Simulation summary

[r2SCAN] VNbCu6Se8 in P-42m, #111: highest longitudinal-optic (LO) polar mode frequency = 353 cm^-1
[r2SCAN] CuY2KS4 in Cmcm, #63: mean atomic volume = 22.7 Å³/atom; vs lab value: volume = 22.50 Å³/atom (diffraction)
[r2SCAN] antifluorite lithia, evaluated at temperature T = 600 K: frequency at 50% cumulative lattice thermal conductivity for 100 nm grains = 265 cm^-1, frequency at 90% cumulative lattice thermal conductivity for 100 nm grains = 483 cm^-1
[r2SCAN and HSE06] Gd2BaSi3O10 in P21/m, #11: ε(0) = 10.6